DFT results

| Formula | Space group | Case | lab value | Method | Remark | Result |
|---|---|---|---|---|---|---|
| CeZnCuO4 | I4mm, tetragonal | - | - | r2SCAN meta-GGA | - | electronic DOS in a window of about ±0.2 eV centered on the Fermi energy 0.130 states/eV per atom |
| Cr3Si-type Ti3Pt | - | - | - | GGA-PBE | - | electronic DOS in a window of about ±0.2 eV centered on the Fermi energy 1.246 states/eV per atom |
| In | I4/mmm | at 8 GPa | In (I4/mmm) at ambient pressure: plasma energy = 10.9 eV (unrestricted Drude plus two-Lorentz fit) | PBE+D4 | - | electronic DOS in a window of about ±0.2 eV centered on the Fermi energy 0.415 states/eV per atom; ⟨v_F⟩ 15.96 10⁵ m/s; intraband plasma frequency ω_p (isotropic average) 11.61 eV; in-plane Drude plasma frequency 11.54 eV; intraband plasma energy for polarisation parallel to the c axis 11.76 eV; directionally averaged resistivity–mean free path product 6.227 10⁻¹⁶ Ω m² |
| bcc Ti | - | - | - | DFT-LDA | - | electronic DOS in a window of about ±0.2 eV centered on the Fermi energy 2.124 states/eV per atom; ⟨v_F⟩ 3.148 10⁵ m/s |
| NiAg2In | P3m1, trigonal | at 4 GPa | - | GGA-PBE | - | electronic DOS in a window of about ±0.2 eV centered on the Fermi energy 0.515 states/eV per atom; ⟨v_F⟩ 5.602 10⁵ m/s |
| Zr2Pd3AlCl2 | I-4m2 | at 2 GPa | - | r2SCAN+D3(BJ)-ATM | - | electronic DOS in a window of about ±0.2 eV centered on the Fermi energy 0.466 states/eV per atom |
| Sn2CdSeTe2 | P3m1, trigonal | - | - | r2SCAN meta-GGA | doubtful | electronic DOS in a window of about ±0.2 eV centered on the Fermi energy 0.039 states/eV per atom |
| Li3Ag | I4/mmm, tetragonal | - | - | r2SCAN meta-GGA | - | electronic DOS in a window of about ±0.2 eV centered on the Fermi energy 0.342 states/eV per atom |
| TiN | - | - | shear modulus = 176.2 GPa, Young's modulus = 345 GPa, C11 = 625 GPa (cubic), C12 = 165 GPa (cubic) | GGA-PBEsol | - | electronic DOS in a window of about ±0.2 eV centered on the Fermi energy 0.406 states/eV per atom; ⟨v_F⟩ 7.272 10⁵ m/s; G_H 204.3 GPa; VRH-averaged elastic modulus E 499.9 GPa; elastic tensor component C11 649.1 GPa; elastic tensor component C12 126.9 GPa |
| HfWO4 | I-4m2, tetragonal | on the lattice of HfTiO4 | - | DFT-LDA | - | electronic DOS in a window of about ±0.2 eV centered on the Fermi energy 0.579 states/eV per atom |
| SnNiPF | P4/mmm, tetragonal | at 4 GPa | - | TPSS | - | electronic DOS in a window of about ±0.2 eV centered on the Fermi energy 0.933 states/eV per atom; ⟨v_F⟩ 2.436 10⁵ m/s; near-E_F spin polarization -80.47 %; largest atomic spin magnetic moment 0.734 μB |
| La3Si2 | P4/mbm, tetragonal | - | - | GGA-PBE | - | electronic DOS in a window of about ±0.2 eV centered on the Fermi energy 1.117 states/eV per atom |
| TiIr2PtSi4 | Pm, monoclinic | - | - | optB88-vdW | - | electronic DOS in a window of about ±0.2 eV centered on the Fermi energy 0.475 states/eV per atom |
| CoHgAsBr | P3m1, trigonal | - | - | GGA-PBE | doubtful | electronic DOS in a window of about ±0.2 eV centered on the Fermi energy 0.455 states/eV per atom |
| Fe3Si | Fm-3m | - | ordered moment = 1.2 μB (for Fe) | GGA-PBE | - | electronic DOS in a window of about ±0.2 eV centered on the Fermi energy 0.774 states/eV per atom; ⟨v_F⟩ 2.532 10⁵ m/s; near-E_F spin polarization -7.29 %; largest atomic spin magnetic moment 2.503 μB |
| HfTaSi2 | Immm, orthorhombic | on the lattice of TiTaSi2 | - | GGA-PBEsol | - | electronic DOS in a window of about ±0.2 eV centered on the Fermi energy 0.397 states/eV per atom; ⟨v_F⟩ 6.834 10⁵ m/s |